Within GGA-PBEsol, Pb₂SnNb₃O₉ (lead tin niobium oxide) in P-3m1 is found to have a bulk elastic modulus of 195 GPa.
C15 YAl₂ (pressurized to 2 GPa) was studied in r²SCAN, where its calculated band gap equals 0.00 eV. As measured, YAl2 (Fd-3m) at ambient pressure has a band gap of 0 eV (a metal, no gap).
the Au-Ag-Al compound AuAgAl in R3m (+3.6% shear deformation between [0001] and [11-20]) was studied in WC, where its DOS within ~0.2 eV of EF equals 0.251 states/eV per atom and its mean Fermi speed equals 10.48 10⁵ m/s.
A nanosheet of ordered AlSe₀.₅S₀.₅ (in-plane strain: +2%, biaxial) was studied in revPBE, where its calculated band gap equals 1.97 eV.
Within GGA-PBE, CaF2 in Fm-3m (-0.5% uniaxial strain along [001]) is found to have a density of 3.099 g/cm³, a ⟨dNN⟩ of 2.386 Å, a shortest Ca–neighbor distance in the first coordination shell of 2.386 Å, a maximum distance from Ca to its first-shell neighbors of 2.386 Å and a mean transverse normal strain of 0.106 %. As measured, unstrained CaF2 (CaF2 type, Fm-3m) has a density of 3.18 g/cm³.
Within GGA-PBEsol, the Fe-Pt-Ni compound Fe₉PtNi₂ in P4/mmm (pressurized to 10 GPa) is found to have an a of 3.490 Å, a cell length c of 10.32 Å, a density of 10.77 g/cm³, a ⟨dNN⟩ of 2.415 Å, a shortest Fe–neighbor distance in the first coordination shell of 2.401 Å and a maximum distance from Fe to its first-shell neighbors of 3.485 Å.
Within GGA-PBEsol, LiI in P63mc is found to have a bulk elastic modulus of 16 GPa. Experimentally, LiI (Fm-3m) has a bulk modulus of 17.1 GPa (ultrasonics).
ordered In₀.₇₅Ga₀.₂₅N in P6₃mc was studied in PET-MAD-S 1.6 (machine-learned potential), where its ΔE relative to P2/m equals -288.4 meV/atom.
Within GGA-PBE, ordered PbGe₀.₅Si₂.₅ in Cmm2 (under uniaxial strain of -0.8% in the [001] direction) is found to have an E(ε) − E(0) of 0.350 meV/atom and a uniaxial stress σ (positive in tension) of -0.553 GPa.
B2 HfIr in Pm-3m was studied in BLYP (remark: doubtful), where its DOS within ~0.2 eV of EF equals 1.005 states/eV per atom and its mean Fermi speed equals 5.046 10⁵ m/s.
ordered Sc₀.₅In₀.₂₅Al₀.₂₅N in Pmmm (pressurized to 5 GPa) was studied in GGA-PBEsol, where its a equals 3.078 Å, its length of lattice vector b equals 4.426 Å, its cell length c equals 6.228 Å, its density equals 5.630 g/cm³, its ⟨dNN⟩ equals 2.136 Å and its shortest Sc–neighbor distance in the first coordination shell equals 2.158 Å.
A sheet of Ga2Se2Te was studied in GGA-PBE (remark: doubtful), where its work function equals 5.05 eV.
β-tridymite SiO2 in P63/mmc (-1.2% biaxial strain in the (0001) plane) was studied in PBE0@PBE, where its calculated lowest direct band-gap energy E_dir equals 7.898 eV. In the lab, unstrained SiO2 (P42/mnm) shows an optical gap of 8.75 eV (single crystal, 290 K, optical absorption threshold).
the Y-Sc-Au-Ga compound YScAuGa in P-43m ((001) in-plane biaxial strain of +1.6%, no out-of-plane cell relaxation) was studied in GGA-PBEsol, where its ⟨dNN⟩ equals 2.985 Å, its shortest Au–neighbor distance in the first coordination shell equals 2.965 Å and its maximum distance from Au to its first-shell neighbors equals 3.052 Å.
Within HSE06@PBE, a sheet of HfZrN2I2 is found to have a calculated band gap of 1.81 eV.
monoclinic NaOH in P2₁/m ((001) in-plane biaxial strain of +2%, no out-of-plane cell relaxation) was studied in GGA-PBEsol, where its lowest optical phonon frequency at Γ (imaginary shown as negative) equals -361.0 cm⁻¹, its orientationally averaged electronic relative permittivity εr,∞ equals 2.431 and its directionally averaged long-wavelength refractive index equals 1.559. In experiments on unstrained NaOH (orthorhombic, Cmcm), the refractive index is 1.472 (at 589 nm, greatest principal value).
Within GGA-PBE, the Ir-Ru compound IrRu₂ in I4/mcm is found to have an average volume per atom of 15.2 Å3/atom.
Within GGA-PBEsol, ordered Ge₀.₇₅Si₀.₂₅O₂ in Cmmm is found to have a calculated band gap of 2.37 eV.
A nanosheet of Ge1 Se1 was studied in LDA, where its E_vac − E_CBM equals 3.61 eV.
Within SevenNet-0 (machine-learned potential), Sr₂NbRuO₆ (strontium niobium ruthenium oxide) in P4/mbm is found to have a formation energy from the elements of -2.37 eV atom⁻¹.
B1 Fe2 Ge1 Mn1 in I4/mcm was studied in GGA-PBE, where its total magnetic moment per atom equals 1.09 μ_B/atom.
Within r²SCAN, Sc₄InAlN₆ (scandium indium aluminum nitride) in C2/m (under uniaxial strain of +2% in the [001] direction) (remark: without LO-TO splitting) is found to have a highest optical phonon frequency at Γ of 683 cm⁻¹.
Pb₃Sb (lead antimonide) in Pmmm was studied in GGA-PBE (remark: doubtful), where its mean Fermi speed equals 7.538 10⁵ m/s.
goethite (HFeO₂) was studied in LDA, where its largest atomic spin magnetic moment equals 3.836 μ_B. In the lab, it shows an ordered moment of 4.45 μB (for Fe, at 15 K, by neutron diffraction, on a powder).
CaAl₂S₄ (calcium aluminum sulfide) in Fd-3m was studied in r²SCAN, where its lowest optical phonon frequency at Γ (imaginary shown as negative) equals 127.5 cm⁻¹.
TaH₂ (tantalum hydride) in Fm-3m was studied in CHGNet 0.3.0 (machine-learned potential) (remark: without LO-TO splitting), where its highest optical phonon frequency at Γ equals 999 cm⁻¹.
Within revPBE, InGaCdO₄ (indium gallium cadmium oxide) in R3m is found to have a calculated lowest direct band-gap energy E_dir of 0.861 eV.
Within rigid-ion Morse (force field), ordered Ba₀.₅Sr₀.₅TiO₃ in Imm2 (remark: doubtful) is found to have an average volume per atom of 12.5 Å3/atom.
Within GGA-PBEsol, ordered Ge₀.₂₅Si₀.₇₅O₂ in C2/m (under biaxial strain of +1% in the (100) plane) is found to have an a of 8.407 Å, a length of lattice vector b of 5.529 Å, a cell length c of 4.298 Å, a density of 4.736 g/cm³, a ⟨dNN⟩ of 1.790 Å and a shortest Ge–neighbor distance in the first coordination shell of 1.872 Å.
Hf2 Li1 O6 Sb1 in I-42m was studied in HSE06@PBE, where its calculated band gap equals 2.76 eV.
Within GGA-PBEsol, Sr₂TiSnO₆ (strontium titanium tin oxide) in P4/mmm is found to have an average volume per atom of 12.6 Å3/atom.
A nanosheet of ordered InSe₀.₅S₀.₅ (in-plane strain: +1%, biaxial) was studied in PW91, where its calculated band gap equals 1.38 eV.